First-principles data

crystal, symmetry, system, method, remark, result, observed
trigonal SnCo3Fe2, P-3m1, on the lattice of Fe2Co3Ge, PBEsol+SOC, -, net magnetic moment μ 1.61 Bohr magnetons per atom, -
alpha-divanadium pentoxide, Pmmn, +2.25% shear strain between [010] and [100], r2SCAN+D3(BJ)-ATM, without LO-TO splitting, highest Γ-point phonon frequency 1048 1/cm, "unstrained V2O5 (layered V2O5 (PDF 41-1426), Pmmn): highest zone-centre phonon 996 cm⁻¹ (powder, operando Raman spectroscopy)"